Formula	Space group	System	Method	Mean phonon thermal conductivity κ$_{ph}$ at a temperature of 300 K [W/(m·K)]	Directionally averaged lattice thermal conductivity at 300 K without isotope scattering [W/(m·K)]	lab value
LiF	Fm-3m	at 4.5 GPa	PET-MAD-S 1.6 (machine-learned potential)	23.29	23.53	LiF (Fm-3m) at ambient pressure: thermal conductivity 10 W/(m K) (single crystal, 273 K)
rock-salt CaO	Fm-3m	-	DFT (PBEsol)	26.27	27.37	thermal conductivity 27 W/(m K) (300 K)